AlTaO4 (space group Pbcn) (-1% uniaxial strain along [010]) was studied in DFT (PBEsol), where its lattice parameter along the a axis equals 4.490 angstrom, its unit-cell edge length b equals 11.19 angstrom, its c-axis length equals 4.778 angstrom, its ρ equals 7.526 g/cc, its average nearest-neighbor distance equals 1.890 angstrom and its shortest Ta–neighbor distance in the first coordination shell equals 1.917 angstrom. In experiments on AlTaO4 (Pbcn), a = 4.473, b = 11.308, c = 4.775 Å (diffraction, on the paper's own axes). In experiments on unstrained AlTaO4 (alumotantite, Pbcn), the density is 7.47 g/cm³.
ScInYGaN4 (space group P2/m) ([100] axis strained by +1.6%, remaining dimensions unchanged) was studied in WC, where its calculated energy band gap equals 0.2 eV.